Compound; Symmetry; Case; Functional; Average volume per atom [Å^3/atom]; experiment
Cu3CdBe3S7; R3m, no. 160; -; PET-OMAD-S (machine-learned potential); 16.6; -
Fe2Mo; P63/mmc; -0.75% biaxial strain in the (11-20) plane; EAM (force field); 13.0; -
Cu5AuAg2; Amm2, no. 38; under 10 GPa; DFT-r2SCAN; 13.0; -
NbBi3O7; C2221, no. 20; -; MACE-MPA-0 (machine-learned potential); 15.4; -
PbZrMg2O6; R3, no. 146; -; DFT-r2SCAN; 11.8; -
MgCa3Ge6; Pm, no. 6; -; DFT-HSE06; 26.7; -
Sn2Ag6Ca; P4/mmm, no. 123; -; DFT-HSE06; 21.8; -
C4H3Cl2NS; P21/c, no. 14; -; rVV10; 14.0; volume 15.05 Å³/atom (293 K, diffraction)
FeSnAl; I4mm; -; DFT (LDA); 14.8; -
Rh4La3Ge4; Immm, no. 71; -; PET-OMAD-S (machine-learned potential); 19.8; -
Pb3NiEu; I4mm, no. 107; -; PET-OMat-S (machine-learned potential); 27.5; -
MoF6; P-31m, no. 162; under 1 GPa; vdW-DF2; 13.7; MoF6 (Pnma) at ambient pressure: volume 14.84 Å³/atom (diffraction)
Ni5Hf; Cmmm, no. 65; -; DFT-PBEsol; 11.8; -
Ag2SnSbSe4; P2/m; -; DFT-PBEsol; 22.5; -
Li2HfBr6; P-31m; -; rev-vdW-DF2; 26.5; -
PbCo2La2Ge3Si2; Iba2, no. 45; -; MACE-MPA-0 (machine-learned potential); 19.5; -
Sc2AsTe; P63/mmc, no. 194; -; MS0; 22.9; -
BiYbO2; R-3m, no. 166; -; DFT-PBEsol; 16.8; -
Bi2GeO5; Cmc21; +1% biaxial strain in the (100) plane; PET-OMAD-S (machine-learned potential); 14.6; unstrained Bi2GeO5 (Cmc21): volume 14.46 Å³/atom (diffraction)
GaAlCr5Mo; Pmm2, no. 25; (001)-plane biaxial strain: +2.4%; DFT-PBEsol; 12.7; -
AlFe2Hf; Pm-3m, no. 221; -; DFT-PBEsol; 13.2; -
LuLaO3; P3m1, no. 156; -; PET-OMat-S (machine-learned potential); 14.7; -
Al2BiLaO6; Imm2, no. 44; -; DFT-r2SCAN; 11.0; -
C7H4Cl2O; P21, no. 4; under 2 GPa; r2SCAN+D3(BJ); 10.9; C7H4Cl2O (P21) at ambient pressure: volume 12.56 Å³/atom (120 K, diffraction)